DFT results

Task: estimate the r²SCAN+SOC result for the (110) surface of NbAu4Ag (P4/mmm) (4.1 Å film).
Answer: electron work function 4.7 eV

Task: estimate the DFT (LDA) result for a (110)-oriented surface of BeSe$_2$Zn (Pmn2$_1$, No. 31) (10.2 Å thick) (remark: doubtful: it includes the strain energy of another functional's geometry).
Answer: surface energy γ 1.0 J/m²

Q: What does OFR2 give for MoOsTa$_2$ (Fm$\bar{3}$m, No. 225)?
A: The calculated E$_g$ is 0.0 eV.

Task: estimate the M08-HX result for NiO$_4$V (Imma, No. 74).
Answer: calculated maximum gap around the Fermi energy 5.365 eV, calculated HOMO-LUMO gap 5.365 eV and largest single-site spin moment (m$_{max}$) 0.937 μ_B

Task: estimate the optB88-vdW result for a neutral Pt vacancy in GeNb$_6$Pt (Pm$\bar{3}$, No. 200) (32-atom cell, μ$_i$ = μ$_i$(pure element)) (remark: doubtful: it includes the strain energy of another functional's geometry).
Answer: formation energy 4.2 eV

Q: What does Stillinger-Weber (force field) give for HgTe$_3$Zn$_2$ (Imm2, No. 44)?
A: The G$_{VRH}$ is 17.77 GPa, the E$_{Hill}$ is 47.48 GPa, the ν (Hill average) is 0.336, the longitudinal wave speed c$_L$ in a polycrystal is 3.308 km/s, the speed of sound (shear waves, polycrystal) is 1.644 km/s and the θ$_D$ from the mean sound velocity is 176.7 K.

Task: estimate the MACE-MPA-0 (machine-learned potential) result for Nb$_2$Sn (I4/mmm, No. 139) (remark: without LO-TO splitting).
Answer: maximum zone-center phonon frequency (no LO-TO splitting) 192 cm⁻¹

Task: estimate the rMS-RPBEl result for yttrium dicarbide (YC$_2$) (Fmmm, No. 69).
Answer: calculated E$_g$ 0.0 eV
Experimentally, YC2 (CaC2 type (C11a), body-centred tetragonal, I4/mmm) has a band gap of 0 eV (a metal, no gap).

Task: estimate the DFT (LDA) result for a (100)-oriented surface of HfO$_6$ScTa (P4$_2$nm, No. 102) (7.2 Å thick) (remark: doubtful: it includes the strain energy of another functional's geometry).
Answer: surface energy γ 1.6 J/m²

Q: What does DFT (r2SCAN) give for a (10$\bar{1}$0)-oriented surface of Fe$_3$In (P6$_3$/mmc, No. 194) (9.3 Å thick)?
A: The DOS near E$_F$ (about ±0.2 eV) is 0.517 states/eV per atom, the spin polarisation of the electronic states near the Fermi level is -39.48 % and the largest single-site spin moment (m$_{max}$) is 2.835 μ_B.

Task: estimate the DFT-PBEsol result for NiCu2Zn3 (P4/mmm).
Answer: bulk elastic modulus 146 GPa

Task: estimate the MACE-MPA-0 (machine-learned potential) result for a neutral Co-on-Ge antisite defect in ordered CoGe$_{0.375}$Si$_{0.625}$ (R3, No. 146) (64-atom cell, μ$_i$ = μ$_i$(pure element)).
Answer: formation energy 0.6 eV

Task: estimate the hybrid DFT (HSE06) result for a neutral Te-on-S antisite defect (site 2 of 3) in Cd$_2$Pb$_2$S$_3$Te (Pm, No. 6) (32-atom host supercell).
Answer: calculated maximum gap around the Fermi energy 1.449 eV and calculated HOMO-LUMO gap 1.449 eV

Task: estimate the DFT-PBEsol result for the (110) surface of TiVRuSn (F-43m) (4.4 Å film).
Answer: DOS near E$_F$ (about ±0.2 eV) 1.188 states/eV per atom, spin polarisation of the electronic states near the Fermi level 12.73 % and largest single-site spin moment (m$_{max}$) 1.489 μ_B

Task: estimate the DFT-PBEsol result for a neutral Fr vacancy in F$_6$FrMnRb (F$\bar{4}$3m, No. 216) (36-atom cell, μ$_i$ = μ$_i$(pure element)).
Answer: formation energy 5.7 eV

Q: What does PET-OMAD-S (machine-learned potential) give for Al$_3$GaGe$_2$Mg$_2$N$_8$ (Cm, No. 8)?
A: The bulk elastic modulus is 162 GPa.

Task: estimate the hybrid DFT (HSE06) result for a (001)-oriented surface of Ga$_3$LaZn (P2$_1$/m, No. 11) (17.1 Å thick) (remark: doubtful: it includes the strain energy of another functional's geometry).
Answer: surface energy γ 0.9 J/m²

Task: estimate the PET-OMAD-S (machine-learned potential) result for a neutral Cl vacancy in ClHSc (R$\bar{3}$m, No. 166) (24-atom cell, μ$_i$ = μ$_i$(pure element)) (remark: doubtful: it includes the strain energy of another functional's geometry).
Answer: formation energy 3.8 eV

Q: What does DFT (r2SCAN) give for the (11-20) surface of NbInS2 (P-6m2) (6.6 Å film)?
A: The DOS near E$_F$ (about ±0.2 eV) is 0.340 states/eV per atom.

Q: What does DFT-PBEsol give for the (100) surface of Co2Pt5Ni3 (C2/m) (4.1 Å film)?
A: The DOS near E$_F$ (about ±0.2 eV) is 1.462 states/eV per atom, the spin polarisation of the electronic states near the Fermi level is -68.18 % and the largest single-site spin moment (m$_{max}$) is 2.103 μ_B.

Task: estimate the hybrid DFT (HSE06) result for substitutional Ga on the Si site in CuLa$_3$S$_7$Si (P6$_3$, No. 173) (1-in-4 replacement).
Answer: substitution energy 1.7 eV

Task: estimate the GW (G₀W₀@PBE) result for Mg$_2$O$_3$Zn (Cmmm, No. 65).
Answer: calculated E$_g$ 4.3 eV

Q: What does HSE12 give for a freestanding sheet of Hf$_3$PtS$_8$ (P2/m, No. 10) (number of layers: 1)?
A: The conduction band minimum below the vacuum level is 4.7 eV.

Q: What does DFT (LDA) give for a (001)-oriented surface of OTi$_2$Zn (Cmcm, No. 63) (8.2 Å thick) (remark: doubtful: it includes the strain energy of another functional's geometry)?
A: The surface energy γ is 1.7 J/m².

Task: estimate the optPBE-vdW result for a neutral O vacancy (site 1 of 3) in Ba$_2$O$_7$Ta$_2$ (C2/m, No. 12) (33-atom host supercell).
Answer: calculated maximum gap around the Fermi energy 2.961 eV and calculated HOMO-LUMO gap 2.961 eV

Task: estimate the DFT (r2SCAN) result for bismuth tantalate (BiTaO$_4$) (Cm, No. 8).
Answer: volume per atom 15 Å³/atom
As measured, BiTaO4 (Pnna) has a volume of 13.72 Å³/atom (diffraction).

Q: What does DFT (r2SCAN) give for SrTe (P63/mmc)?
A: The G$_{VRH}$ is 21.05 GPa, the E$_{Hill}$ is 52.50 GPa, the elastic stiffness constant C$_{11}$ is 56.67 GPa, the elastic stiffness constant C$_{12}$ is 24.26 GPa, the elastic stiffness constant C$_{13}$ is 18.79 GPa and the elastic stiffness constant C$_{33}$ is 75.32 GPa.

Task: estimate the DFT-PBEsol result for the (100) surface of LiVF4 (Cmmm) (9.6 Å film).
Answer: average nearest-neighbor distance ⟨d$_{NN}$⟩ 1.852 Å, film thickness measured between the outermost atomic centers 9.447 Å and minimum distance between any two atoms 1.684 Å

Q: What does HISS give for the (010) surface of Hf3Se4 (C2/m) (8.9 Å film)?
A: The DOS near E$_F$ (about ±0.2 eV) is 0.384 states/eV per atom.

Q: What does hybrid DFT (HSE06) give for a (11$\bar{2}$0)-oriented surface of AlAs$_3$GaIn (P3m1, No. 156) (6.2 Å thick)?
A: The conduction band minimum below the vacuum level is 4.5 eV.

Task: estimate the hybrid DFT (HSE06) result for a (10$\bar{1}$0)-oriented surface of MgSe$_4$Te$_2$Zn$_5$ (P31m, No. 157) (18.5 Å thick).
Answer: calculated direct gap E$_g$,dir 2.602 eV

Q: What does DFT (r2SCAN) give for AlCoCu (F$\bar{4}$3m, No. 216)?
A: The DOS near E$_F$ (about ±0.4 eV) is 1.038 states/eV per atom.